Simulation summary

* Fe3PtB2 [Fmm2, #42]: DFT (LDA) total magnetic moment per atom 1.02 Bohr magnetons per atom
* EuC2 [I4/mmm, #139]: HSE12 total magnetic moment per atom 2.33 Bohr magnetons per atom; vs measured: EuC2 (C2/c): saturation moment per atom = 2.233 μB (ceramic, 2.5 K, vibrating sample magnetometry up to 14 T)